Ta2LuScO8 [No. 3], [001] axis strained by +3%, remaining dimensions unchanged / DFT-PBEsol / calculated electronic band gap 3.78 eV
WTiN2 [No. 166], under an applied pressure of 6 GPa / DFT (r2SCAN) / atomic volume 9.7 Å³ per atom
TiZn [Pm-3m], on the lattice of MnZn / DFT-PBEsol / single-crystal elastic constant C12 231.2 GPa / single-crystal elastic constant C44 164.6 GPa
PtIr7 [No. 65] / DFT (r2SCAN) / DOS near EF (about ±0.2 eV) 0.966 states/eV per atom
AlTlMg2I8 [No. 65] / SevenNet-0 (machine-learned potential) (remark: without LO-TO splitting) / highest optical phonon frequency at Γ 261 cm^-1
LuScSi2O7 [C2/c], C2 order with 33% unlike pairs / DFT (r2SCAN) (remark: doubtful) / hole eff. mass (directional harmonic avg.) 2.792 m_e
YHg [Pm-3m], +2% biaxial strain in the (001) plane / DFT (r2SCAN) / calculated electronic band gap 0.00 eV
SrCd2As2 [P-3m1] / DFT (r2SCAN) / atomic volume 25.9 Å³ per atom
ZrHfS3O [No. 74], ordered, space group Imm2, 36% unlike pairs / DFT-PBE / calculated electronic band gap 0.17 eV
SnSSe, 2D sheet / GLLB-SC / effective mass of electrons 0.36 m_e
Au2LiNaGe2 [No. 44] / PET-OMat-S (machine-learned potential) (remark: without LO-TO splitting) / highest optical phonon frequency at Γ 235 cm^-1
Be2Cd2S3Te [No. 156] / DFT-PBE / incompressibility 55 GPa
GeC, sheet, -0.8% uniaxial strain along a shortest lattice vector / GFN1-xTB (tight binding) / wavenumber of the lowest-lying optical phonon at the Brillouin zone centre (negative if imaginary) 217.5 cm^-1
cubic TiSrO3 / DFT-PBE / atomic volume 12.3 Å³ per atom; vs lab value: volume = 11.91 Å³/atom (diffraction)
Ga6AlN2As5 [Cm] / DFT-PBE / atomic volume 19.6 Å³ per atom
SnHf3O8 [No. 38] / DFT (LDA) / lattice parameter a 3.515 angstrom / lattice parameter b 7.104 angstrom / cell parameter along the c axis 10.30 angstrom / crystallographic density Dx 10.10 g/cm³ / ⟨dNN⟩ 2.032 angstrom